Computed values

According to GGA-PBE, brookite TiO<sub>2</sub> in Pbca has a lattice constant a of 5.175 Å, a lattice constant b of 9.266 Å, a lattice constant c of 5.508 Å, a density of 4.017 g/cm³, a mean distance to the nearest neighbour of 1.888 Å and a shortest distance between two atoms of 1.867 Å. As measured, TiO2 (Pbca) has a = 5.138 Å (single crystal, 298 K, single-crystal X-ray diffraction, on the paper's own axes) and a density of 4.14 g/cm³ (brookite).
According to GGA-PBE, a Mo substitutional on Fe in trigonal FeScGe in P31m (1 in 9) has a lattice constant a of 6.578 Å, a lattice constant c of 3.927 Å, a mean distance from the doped site to its 6 nearest neighbours of 2.637 Å and a change in volume per atom of 1.686 %.
At the r2SCAN meta-GGA level, CsRbNi2Cl6 in P-6m2 shows a lattice constant a of 7.114 Å and a lattice constant c of 5.922 Å.
At the GGA-PBEsol level, Pt2Si3 in P63/mmc shows a lattice constant a of 3.904 Å and a lattice constant c of 11.97 Å. Measurements on Pt2Si3 (P63/mmc) find a = 3.841, c = 11.924 Å (film, X-ray diffraction).
According to GGA-PBE, a film with its surfaces parallel to the (111) planes of Fe (about 8 Å thick) has a lattice constant a of 4.017 Å, a mean distance to the nearest neighbour of 2.381 Å and a height between the outermost atoms of 7.138 Å.
According to r2SCAN meta-GGA, α-quartz GeO<sub>2</sub> has a lattice constant a of 4.989 Å, a lattice constant c of 5.681 Å, a density of 4.257 g/cm³, a mean distance to the nearest neighbour of 1.746 Å and a shortest distance between two atoms of 1.746 Å. In the lab, it shows a = 4.98 Å (quartz) and a density of 4.25 g/cm³ (hexagonal, 298 K).
According to r2SCAN meta-GGA, Pb substituting for Ag (8-fold site) in β-Ag2Te in P21/c (12.5% Pb) has a lattice constant a of 8.014 Å, a lattice constant b of 4.519 Å, a lattice constant c of 9.374 Å, a mean distance from the doped site to its 8 nearest neighbours of 3.234 Å and a change in volume per atom of 6.966 %.
According to r2SCAN meta-GGA, Heusler InAu<sub>2</sub>Sc has a lattice constant a of 6.745 Å, a density of 11.99 g/cm³, a mean distance to the nearest neighbour of 2.921 Å and a shortest distance between two atoms of 2.921 Å. Experiment gives it a = 6.695 Å (polycrystal, powder X-ray diffraction).
At the GGA-PBE level, ScNb2VB4 in Amm2 shows a lattice constant a of 6.218 Å, a lattice constant b of 3.307 Å, a lattice constant c of 8.720 Å, a density of 6.019 g/cm³, a mean distance to the nearest neighbour of 2.100 Å and a shortest distance between two atoms of 1.793 Å.
At the GGA-PBEsol level, orthorhombic ZnMgO<sub>2</sub> in Amm2 (under -0.5% of biaxial strain in the (10-10) plane) shows a lattice constant a of 4.260 Å, a lattice constant b of 3.458 Å and a lattice constant c of 6.056 Å.
At the GGA-PBEsol level, monoclinic SnGe<sub>7</sub> in Cm shows a lattice constant a of 15.16 Å, a lattice constant b of 4.093 Å and a lattice constant c of 7.096 Å.
At the GGA-PBE level, Ga4SbAs3 in P-43m shows a lattice constant a of 5.871 Å.
According to r2SCAN meta-GGA, an As substitutional on Si (site 1 of 6) in orthorhombic AuLaBaSi<sub>3</sub> in Amm2 (1 in 12) has a lattice constant a of 4.286 Å, a lattice constant b of 9.267 Å, a lattice constant c of 14.78 Å, a mean distance from the doped site to its 3 nearest neighbours of 2.627 Å and a change in volume per atom of 0.431 %.
According to rev-vdW-DF2, ZrMoSe2Te2 in P3m1 has a lattice constant a of 3.571 Å and a lattice constant c of 13.58 Å.
At the GGA-PBEsol level, trigonal PbSnSSe in P3m1 shows a lattice constant a of 4.057 Å, a lattice constant c of 7.496 Å, a density of 6.792 g/cm³, a mean distance to the nearest neighbour of 2.848 Å and a shortest distance between two atoms of 2.834 Å.
At the PBE+D3(BJ) level, BiSb3Te6 in Cm shows a lattice constant a of 7.455 Å, a lattice constant b of 4.299 Å and a lattice constant c of 20.09 Å.